First-principles data

formula; space group; measured; functional; result
antifluorite Ag2Te; Fm-3m; Ag2Te (P21/c): volume = 22.61 Å³/atom (diffraction); LDA; average volume per atom 23 Å3/atom
SiC; P63/mmc; -; PBEsol; density of electronic states g(E) within roughly 0.2 eV on either side of the Fermi level 0.112 states/eV per atom